Calculated properties

crystal & symmetry & case & functional & remark & Debye temperature from elastic wave velocities [K] & expt. \\
\hline
Ba2SbBr & R-3m & - & DFT (PBEsol) & - & 156.2 & - \\
As2 Cd1 La1 Li1 & P3m1 & - & DFT (PBEsol) & - & 292.2 & - \\
Au1 Ir1 Mo1 & P2$_1$/m & - & HSE06 hybrid DFT & - & 282.9 & - \\
Al2 Ru1 & Pnma & - & PET-OMat-S (machine-learned potential) & - & 503.3 & Al2 Ru1 (orthorhombic TiSi2 type, Fddd): Debye temperature 520 K (ceramic, from elastic constants, ultrasonic pulse echo) \\
Al3 Y2 & Cmcm & fixed Y$_2$Ga$_3$ cell & DFT (PBEsol) & - & 361.9 & - \\
Ge2 Li2 Se3 & C2/m & - & DFT (PBEsol) & - & 234.7 & - \\
Co1 Mn1 P2 & P4/mmm & at a pressure of 6 GPa & r2SCAN meta-GGA & - & 570.1 & - \\
In1 Ir2 O7 Y1 & Imma & - & r2SCAN meta-GGA & - & 486.2 & - \\
NbPt2Co & P4/mmm & - & DFT (PBEsol) & - & 403.7 & - \\
K1 Lu1 Te2 & R-3m & - & r2SCAN meta-GGA & - & 193.4 & - \\
Al1 Pd2 Pt1 & P4/mmm & fixed PtPd$_2$In cell & r2SCAN meta-GGA & - & 264.3 & - \\
Al4 Sb2 Se1 Sn1 & I-42m & fixed Ga$_4$SnSb$_2$Se cell & DFT (PBEsol) & - & 280.0 & - \\
Ba1 Cd2 Rb2 Se4 & C2/m & - & DFT (PBEsol) & - & 151.6 & - \\
SrZnSi & P-6m2 & on the lattice of LaZnSi & DFT (PBEsol) & - & 368.9 & - \\
δ-AuSn & P63/mmc & - & optB88-vdW & - & 152.2 & - \\
Ga2 Ti1 Zn1 & P4/mmm & fixed MgTiGa$_2$ cell & r2SCAN meta-GGA & - & 371.4 & - \\
Au1 Ta1 & P4/mmm & - & HSE12s & - & 277.9 & - \\
Ga1 Ge1 Sc1 & Cmcm & fixed ScSiGe cell & HSE06 hybrid DFT & - & 330.8 & - \\
Si1 Sn1 & P6$_3$mc & - & r2SCAN meta-GGA & - & 335.9 & - \\
Pu2InGa & P4/mmm & - & DFT (PBEsol) & - & 205.6 & - \\
Ba3 Cd1 O4 & Cmmm & - & DFT (PBEsol) & - & 250.0 & - \\
Ge1 O8 Si1 Sn2 & I-4m2 & - & r2SCAN meta-GGA & - & 583.8 & - \\
Co1 Pd1 Pt1 Y4 & P2/m & - & DFT (PBEsol) & - & 238.3 & - \\
Bi2 Ca5 O1 Se1 & P4/mmm & - & SG4 & - & 277.5 & - \\
In1 N1 Ti2 & R-3m & - & HSE06 hybrid DFT & - & 524.6 & - \\
B4 Mg1 Mn2 W1 & Pmmm & - & DFT (PBEsol) & - & 654.4 & - \\
C4 V3 W1 & P4/mmm & - & HSEsol & doubtful & 859.4 & - \\
Au2 Bi1 Se1 & R-3m & - & DFT (PBEsol) & - & 148.8 & - \\
Al3 Pt5 & Pbam & - & DFT (PBEsol) & - & 304.7 & - \\
Bi2 K1 O6 Sc1 & R3 & - & DFT (PBEsol) & - & 348.7 & - \\
Ba2 H1 O3 Ti1 & Immm & - & r2SCAN meta-GGA & - & 379.5 & - \\
Ga3 In1 P1 Sb3 & Amm2 & - & DFT (PBEsol) & - & 256.8 & - \\